First-principles data

Cu2Ga2Sn [P-3m1] was studied in PET-OMat-S (machine-learned potential), where its VRH shear modulus G equals 10.62 GPa, its Young's modulus (Voigt–Reuss–Hill average) equals 30.25 GPa, its elastic stiffness c11 equals 90.86 GPa, its elastic stiffness c12 equals 57.18 GPa, its elastic stiffness c13 equals 55.70 GPa and its elastic stiffness c33 equals 83.78 GPa.
Within r2SCAN+D4, Ag2InAlSeS3 [P1] is found to have an average ε∞ of 6.077 and a n∞ (orientational average) of 2.465.
As measured, unstrained AlNbO4 (C2/m) has a static permittivity of 12 (ceramic, at microwave frequency). monoclinic AlNbO4 (+1% biaxial strain in the (001) plane) was studied in DFT (r2SCAN), where its static dielectric constant κ equals 13.3.
La6As2SbP3 [C2/m] was studied in DFT (r2SCAN), where its cell volume per atom equals 29.7 Å³/atom.
Cd3Sn3S4Se2 [P3m1] was studied in DFT (r2SCAN), where its lowest zone-centre optic mode frequency (negative when imaginary) equals 34.94 cm^-1.
Within DFT (r2SCAN), LaAuZn2Ga [I-4m2] is found to have an electronic density of states near the Fermi level (within about 0.2 eV) of 0.676 states/eV per atom.
Ba4N2HCl [R-3m] was studied in PBE0, where its calculated Eg^dir equals 2.760 eV, its VRH shear modulus G equals 20.11 GPa, its Young's modulus (Voigt–Reuss–Hill average) equals 51.43 GPa, its elastic stiffness c11 equals 69.72 GPa, its elastic stiffness c12 equals 28.36 GPa and its elastic stiffness c13 equals 22.02 GPa.
Within optPBE-vdW, InAl2Ga2PAs4 [Cm] (remark: doubtful: it includes the strain energy of another functional's geometry) is found to have a formation energy per atom of -0.40 eV/atom.
Within DFT (PBEsol), MnCoGa [I4mm] is found to have an electronic density of states near the Fermi level (within about 0.2 eV) of 0.987 states/eV per atom, a mean magnitude of the group velocity on the Fermi surface of 2.339 10⁵ m/s, an electron spin polarization in an energy window around EF of -48.43 %, a VRH shear modulus G of 40.46 GPa, a Young's modulus (Voigt–Reuss–Hill average) of 108.4 GPa and an elastic stiffness c11 of 108.8 GPa.
Within HISS, HfNbFe [Imma] is found to have a calculated E_gap of 0.00 eV.
CdZnSeTe [I2_12_12_1] was studied in hybrid DFT (HSE06), where its calculated E_gap equals 1.59 eV.
ScSb2Se2S2Br [C2/m] was studied in HSE06+D3(BJ), where its cell volume per atom equals 23.4 Å³/atom.
InGa3PBi3 [P3m1] was studied in DFT (r2SCAN) (remark: without LO-TO splitting), where its highest Γ-point phonon frequency equals 304 cm^-1.
Within DFT (r2SCAN), InB4NAs4 [R3m] (+1.2% biaxial strain in the (10-10) plane) is found to have a strain energy of 4.137 meV atom⁻¹ and an average in-plane normal stress (+ tensile, − compressive) of 3.800 GPa.
Within DFT (PBEsol), MgPtCu4 [F-43m] is found to have an intrinsic resistivity at 300 K of 10.2 uOhm cm.
In experiments on K2S (Fm-3m), the volume is 33.65 Å³/atom (diffraction). K2S [Fm-3m] was studied in WC, where its cell volume per atom equals 32.8 Å³/atom.